Simulation summary

At the r2SCAN+rVV10 level, ThBiTe in P4/nmm shows a volume per atom of 31.1 Å^3/atom.

Measurements on Ta5Si3 (I4/mcm) find a volume of 15.44 Å³/atom (diffraction). According to GGA-PBEsol, α-pentatantalum trisilicide has a volume per atom of 15.6 Å^3/atom.

According to r²SCAN, Zr4HfN6 in Cmcm has a volume per atom of 12.2 Å^3/atom.

According to r²SCAN, Au7Pd5 in C2/m has a volume per atom of 16.4 Å^3/atom.

At the r²SCAN level, aluminum sulfide in Cc shows a volume per atom of 21.7 Å^3/atom.

At the r²SCAN level, GaRhHf in Pnma shows a volume per atom of 16.7 Å^3/atom.

At the r²SCAN level, GaCo2Gd in Pmma shows a volume per atom of 16.6 Å^3/atom.

According to r²SCAN, Mn8Ge in Fmmm has a volume per atom of 14.8 Å^3/atom.

According to r2SCAN+rVV10, Zn7Sm16CaSb32 in I-42m (treated as non-magnetic) has a volume per atom of 27.3 Å^3/atom.

In experiments on SrSiO3 (C2/c), the volume is 14.87 Å³/atom (293 K, diffraction). According to r2SCAN+rVV10, alpha-strontium metasilicate in C2/c has a volume per atom of 14.7 Å^3/atom.

According to r²SCAN, CuPtTmSi2 in I-4m2 has a volume per atom of 16.0 Å^3/atom.

Experimentally, SnRhNb (F-43m) has a volume of 19.21 Å³/atom (diffraction). At the r2SCAN+rVV10 level, half-Heusler SnRhNb shows a volume per atom of 19.4 Å^3/atom.

Measurements on Cs2TiCl6 (Fm-3m) find a volume of 29.64 Å³/atom (diffraction). According to r2SCAN+rVV10, vacancy-ordered double perovskite cesium hexachlorotitanate has a volume per atom of 29.0 Å^3/atom.

At the r2SCAN+U level, Mn16O31Se in Fmm2 shows a volume per atom of 9.7 Å^3/atom.

At the r²SCAN level, Co3MnGe2 in P-3m1 shows a volume per atom of 11.7 Å^3/atom.

At the r2SCAN+rVV10 level, V4AlTe8 in F-43m shows a volume per atom of 26.3 Å^3/atom.

At the r²SCAN level, Cu15Ni2Sr2 in R-3m shows a volume per atom of 13.9 Å^3/atom.

At the r²SCAN level, IrTiGe in Pnma shows a volume per atom of 15.2 Å^3/atom.

According to r2SCAN+rVV10, ScKTe2 in R-3m has a volume per atom of 31.9 Å^3/atom.

At the r2SCAN+D4 level, niobium trisulfide-I in P-1 shows a volume per atom of 19.4 Å^3/atom.

According to r2SCAN+rVV10, Th2LaAs3 in C2/m has a volume per atom of 27.6 Å^3/atom.

At the HSE06 level, Al14Mg3O24 in Cm shows a volume per atom of 9.3 Å^3/atom.

In experiments on WN2 (R-3m), the volume is 13.18 Å³/atom (diffraction). According to HSEsol, tungsten dinitride in P6422 has a volume per atom of 20.4 Å^3/atom.

As measured, PbHgCa (P63/mmc) has a volume of 25.62 Å³/atom (diffraction). At the GGA-PBEsol level, PbHgCa in P63/mmc shows a volume per atom of 26.8 Å^3/atom.

At the r2SCAN+rVV10 level, Na2SnSe3 in P21/c shows a volume per atom of 27.3 Å^3/atom.

At the r²SCAN level, MnNi5 in Cmmm shows a volume per atom of 11.0 Å^3/atom.

According to r²SCAN, InCuY in P-62m has a volume per atom of 20.9 Å^3/atom.

In the lab, SrO (Fm-3m) shows a volume of 17.01 Å³/atom (diffraction). At the r²SCAN level, rock-salt strontium oxide in Fm-3m (treated as non-magnetic) shows a volume per atom of 17.2 Å^3/atom.

According to HSE06, V3Si2O8 in P21/c has a volume per atom of 10.9 Å^3/atom.

According to r2SCAN+rVV10, Sc5SbTe4 in R-3m has a volume per atom of 25.4 Å^3/atom.

At the r2SCAN+rVV10 level, HfTlRbSe3 in P21/m shows a volume per atom of 29.1 Å^3/atom.

At the r²SCAN level, ordered ScMg1.5Hg1.5 in R3m shows a volume per atom of 20.7 Å^3/atom.